Simulation summary

When MgZnTe₂ (Pmn2₁, No. 31) (+3% axial strain in the [100] direction) is calculated with HSE06, the calculated E_gap is 2.5 eV.
When Sc₃AlN₄ (P2/m, No. 10) (+1.5% (100) biaxial strain, out-of-plane dimension fixed) is calculated with PBEsol, the calculated E_gap is 0.1 eV.
When BaSrCu₂S₂F₂ (P4mm, No. 99) is calculated with PBEsol, the calculated E_gap is 1.6 eV.
When Ag2PtF6 (P-3m1) is calculated with SCAN, the calculated E_gap is 2.3 eV.
When TiNb₂Mo₃ (Cmmm, No. 65) ((010) biaxial strain, ε = -0.75%) is calculated with r2SCAN, the calculated E_gap is 0.0 eV.
When C₆H₈Al₂O₄ (P-1, No. 2) is calculated with GW (G0W0 from HSE06), the calculated E_gap is 5.2 eV.
When Ta7W (Cmmm) is calculated with PBEsol, the calculated E_gap is 0.0 eV.
Experimentally, BaZrO3 (Pm-3m) has a band gap of 5.0 eV (perovskite, powder, optical spectroscopy). We ran HISS on cubic perovskite barium zirconate and found that its calculated E_gap is 5.6 eV.
When NiPtGe₄ (P2₁2₁2, No. 18) is calculated with SCAN, the calculated E_gap is 0.0 eV.
When BaHfSe3 (I4/mcm) is calculated with WC, the calculated E_gap is 0.9 eV.
We ran LDA on KNaAl2Ge2 (P4mm) (at 2 GPa) and found that its calculated E_gap is 0.0 eV.
We ran HSE06 on Na₆CuS₄ (P6₃mc, No. 186) (remark: doubtful) and found that its calculated E_gap is 1.1 eV.
When NaBe₄Bi₃ (R-3m, No. 166) is calculated with HSE06, the calculated E_gap is 0.0 eV.
When pyrite-type GeN₂ (Pa-3, No. 205) (-3% [111] uniaxial strain, lateral dimensions fixed) is calculated with HSE06, the calculated E_gap is 4.3 eV.
We ran DD-RSH-CAM on C4H8Cl2N8Zn (P21/c) (at 1.5 GPa) and found that its calculated E_gap is 7.7 eV.
We ran PBEsol on CdS2O7 (P-1) and found that its calculated E_gap is 4.2 eV.